## TiNbGa2As2 (P4mm)
PBEsol results
formation energy from the elements: -0.52 eV per atom

## Ru2SiGe (P3m1)
r²SCAN+rVV10 results
remark: doubtful: it includes the strain energy of another functional's geometry
formation energy from the elements: -0.42 eV per atom

## La6InSe8 (Fm-3m)
PET-OMat-S (machine-learned potential) results
formation energy from the elements: -1.78 eV per atom

## VCuIn2 (P4/mmm)
PET-OMat-S (machine-learned potential) results
formation energy from the elements: 0.16 eV per atom

## Ni7Al (Fm-3m)
r2SCAN results
formation energy from the elements: -0.20 eV per atom

## Hg2TlAlCl4 (Cm)
rSCAN results
remark: doubtful: it includes the strain energy of another functional's geometry
formation energy from the elements: -1.19 eV per atom

## MoCo3 (P-6m2)
HSE06 results
remark: doubtful: it relaxed to a cell whose proportions differ from the given one's by over 8%
formation energy from the elements: 0.21 eV per atom
experiment: MoCo3 (P63/mmc): formation enthalpy -21.2 kJ/mol (298 K, solid-electrolyte emf data)

## Mg2Fe2Ge2N (C2/m)
r2SCAN results
remark: doubtful: it includes the strain energy of another functional's geometry
formation energy from the elements: -0.05 eV per atom

## Rh2ZnPtBi8 (I4/mmm)
PET-OMat-S (machine-learned potential) results
formation energy from the elements: -0.11 eV per atom

## PbZrSn2O7 (P21/m)
r2SCAN results
formation energy from the elements: -2.24 eV per atom

## Cs2US4 (I4/mmm)
r2SCAN results
formation energy from the elements: -1.56 eV per atom

## BaCaHgP2 (P1), P1 ordering, 57% unlike pairs
PET-MAD-S 1.6+D3(BJ) (machine-learned potential) results
formation energy from the elements: -1.00 eV per atom

## TaTiNb5Pd (Immm)
PBEsol results
formation energy from the elements: -0.06 eV per atom

## Zr4CoGa (P4/mcc)
PET-OMat-S (machine-learned potential) results
formation energy from the elements: -0.36 eV per atom

## SrCu2GeS4 (P3221)
MACE-MPA-0+D3(BJ) (machine-learned potential) results
formation energy from the elements: -0.89 eV per atom

## Zr3Ti3Sn2Pb (P-62m)
optB88-vdW results
remark: doubtful: it includes the strain energy of another functional's geometry
formation energy from the elements: -0.29 eV per atom

## FeRu5Sn6 (C2/m)
r2SCAN results
formation energy from the elements: -0.06 eV per atom

## C22H24O4 (P-1)
rVV10 results
remark: doubtful: the cell isn't fully relaxed
formation energy from the elements: -0.22 eV per atom

## Hg2Ge2PAs3 (P1)
r2SCAN results
formation energy from the elements: 0.00 eV per atom

## Cs2TaBr6 (Fm-3m)
BEEF-vdW results
formation energy from the elements: -1.54 eV per atom

## BaSrRh2O6 (P3m1)
LDA results
remark: doubtful: it includes the strain energy of another functional's geometry
formation energy from the elements: -2.05 eV per atom

## Au2CdSiSe4 (I-42m)
PBEsol results
formation energy from the elements: -0.19 eV per atom

## RbLiWO4 (P31c)
r2SCAN results
formation energy from the elements: -2.41 eV per atom

## WMoO6 (R3m)
PBEsol results
formation energy from the elements: -2.07 eV per atom

## CaMgSb (I4/mmm)
r2SCAN results
formation energy from the elements: -0.86 eV per atom

## Fe2Ni (Immm)
MACE-MPA-0 (machine-learned potential) results
formation energy from the elements: 0.04 eV per atom

## MoGeO2 (P3m1)
r²SCAN+rVV10 results
formation energy from the elements: -1.32 eV per atom

## PbCd4Te5 (R3m)
PET-OMat-S (machine-learned potential) results
formation energy from the elements: -0.41 eV per atom

## Mg2ScPd3 (P4/mmm)
PBEsol results
formation energy from the elements: -0.78 eV per atom

## MnNi2 (C2/m)
N12 results
remark: doubtful: it includes the strain energy of another functional's geometry
formation energy from the elements: -0.02 eV per atom

## C17H10N5O8Te4 (P-1)
optB86b-vdW results
remark: doubtful: it includes the strain energy of another functional's geometry
formation energy from the elements: -0.05 eV per atom

## Ba2MgHgAs4 (I-4m2)
HSE06 results
remark: doubtful: it includes the strain energy of another functional's geometry
formation energy from the elements: -0.79 eV per atom